First-principles data

Crystal; Space group; Case; Theory; Remark; Result; measured
AgGaSiTe4; I-4; -; r²SCAN+rVV10; -; volume per atom 31.0 A^3/atom; -
NF3; I-43m; (100) surface; r²SCAN+rVV10; -; surface energy γ 0.05 J m-2; -
Na3IrB; P4/nmm; -; r2SCAN; -; "density 3.43 g/cc; E_compound − E_competing phases 44 meV atom⁻¹; energy of cohesion 3.46 eV atom⁻¹; total DOS at the Fermi energy 0.31 per eV per atom"; -
Ag2Zn3ThTe2O12; I41/acd; (112) surface; r2SCAN; -; surface energy γ 1.26 J m-2; -
rhombohedral Y2Mn3Fe; R-3m; -; r2SCAN; -; enthalpy of formation 0.02 eV atom⁻¹; -
trigonal ScAlTeO6; P312; -; HSE06; -; "calculated minimum direct band gap 5.42 eV; calculated SOC-corrected band gap 5.31 eV; density 5.06 g/cc; E_compound − E_competing phases 19 meV atom⁻¹"; -
Fe8Al18Si5; R-3; -; r²SCAN, harmonic; -; "minimum optical phonon frequency at q = 0 (r2SCAN, imaginary given as negative) 50 1/cm; largest vibrational wavenumber at the Brillouin-zone centre (r2SCAN, LO shift omitted) 534 1/cm; minimum r2SCAN phonon frequency at cell-doubling zone-boundary points (negative if imaginary) 49 1/cm; frequency of the most unstable phonon mode from r2SCAN (negative, or 0 if all modes are stable) 0 1/cm; maximum phonon energy ħω_max (r²SCAN) 539 1/cm; r²SCAN mean phonon frequency 276 1/cm"; -
rhombohedral Fe7Ga5Al19; R-3; -; r2SCAN; -; LTC in the direction of easiest heat flow at room temperature from the phonon Boltzmann equation at the r2SCAN level 1.08 W m⁻¹ K⁻¹; -
tetragonal ordered Cu2Cd0.5Zn0.5O4; I-4; -; HSEsol; -; calculated E_g 1.86 eV; -
hexagonal InTa7O19; P-6c2; -; Boltzmann equation in r²SCAN; -; "fractional contribution of intermode tunnelling to κ_ph at room temperature from the phonon Boltzmann equation in r2SCAN 54.01 %; mean fractional phonon linewidth ⟨Γ/ω⟩ at room temperature from r²SCAN 6.2 %"; -
monoclinic Nb5TcNi2B6; Cm; -; r2SCAN; -; volume per atom 10.9 A^3/atom; -
MgPtH; P4/mmm; (101) surface; r2SCAN; -; surface energy γ 1.01 J m-2; -
monoclinic ScS2; C2/m; -; r2SCAN; -; volume per atom 21.3 A^3/atom; -
IrZnTl2; P42/mnm; -; r2SCAN; -; calculated E_g 0.00 eV; -
defect chalcopyrite HgGa2Se4; -; -; HSE06; -; calculated E_g 1.90 eV; band gap = 1.95 eV (300 K, unpolarized, optical absorption)
Cs4Fe3AuAl3H18; P-1; -; r²SCAN+rVV10; -; net spin moment 0.00 Bohr magnetons per atom; -
orthorhombic NiPtO3; Pna2_1; -; r²SCAN+U; -; volume per atom 10.1 A^3/atom; -
hexagonal Tc2Os3C(20-23) surface; P6_3/mmc; -; r2SCAN; -; surface energy γ 2.85 J m-2; -
tetragonal Cu14ZnSi4; I-42d; -; r2SCAN; -; "mean imaginary relative permittivity ε″ due to interband transitions in the 800–2500 nm range 51.3; average C_abs/V of a small sphere in water (λ = 700–1350 nm) 4.6 μm² per μm³; average C_abs/V of a small sphere in water (λ = 400–700 nm) 16.8 μm² per μm³"; -
cubic NiCu7; Fm-3m; -; r2SCAN; -; "r2SCAN resistivity of a square wire of width 8 nm at room temperature, including any spin-orbit correction 15.5 micro-ohm cm; Drude momentum relaxation time of electrons at room temperature in r2SCAN, with any spin-orbit coupling correction included 44.9 fs; ρ_ph(77 K) from Ziman's formula (r2SCAN, with any SOC correction) 0.37 micro-ohm cm; bare plasma frequency from the r2SCAN functional, after any correction for spin-orbit effects 6.26 eV; temperature coefficient of the phonon-limited resistivity at room temperature (r2SCAN, with any spin-orbit correction) 0.371 % per K; r2SCAN electrical resistivity anisotropy ratio (max/min, including any SOC correction) 1.00"; -
monoclinic ordered WTe0.5S1.5; Cm; -; r²SCAN+rVV10; -; enthalpy of formation -0.68 eV atom⁻¹; -
rhombohedral Bi17Te2; R-3m; -; r²SCAN+rVV10, from the optical spectrum; -; intraband plasma energy ħω_p 2.56 eV; -
rhombohedral AgBe2AlO4; R-3m; -; r2SCAN; -; "density 5.09 g/cc; E_compound − E_competing phases 16 meV atom⁻¹; energy of cohesion 5.74 eV atom⁻¹"; -
rhombohedral BN; R-3m; -; rev-vdW-DF2; -; net spin moment 0.00 Bohr magnetons per atom; -
triclinic MgAl8NO13F3; P-1; -; r²SCAN+rVV10; -; enthalpy of formation -3.04 eV atom⁻¹; -
rhombohedral TiSe; R-3m; -; r2SCAN; -; volume per atom 17.3 A^3/atom; TiSe (P63/mmc): volume = 17.06 Å³/atom (diffraction)
orthorhombic TeO2; Fdd2; -; HSE06; -; low-frequency dielectric constant 16.6; TeO2 (P41212): static permittivity = 23.44 (single crystal)
rhombohedral K2Sn2O3; -; -; r²SCAN+rVV10; -; compression modulus 36 GPa; -
KAgTa2Si4O14; P21; (110) surface; r2SCAN; may be polar; surface energy γ 1.30 J m-2; -
CrCd3Al28Sb32; P-43m; -; r²SCAN+rVV10; -; "G 22 GPa; tensile modulus 57 GPa"; -
monoclinic Pm7Mn9O28; Cm; -; r²SCAN+U; 4f moments left out; net spin moment 0.64 Bohr magnetons per atom; -
tetragonal Cr3Mn2Cu2Al3Si8; P4/mmm; -; r²SCAN, with independent particles; -; "thin-film extinction coefficient (k) at λ = 365 nm 2.22; optical constant n of the film at a wavelength of 365 nm 4.19"; -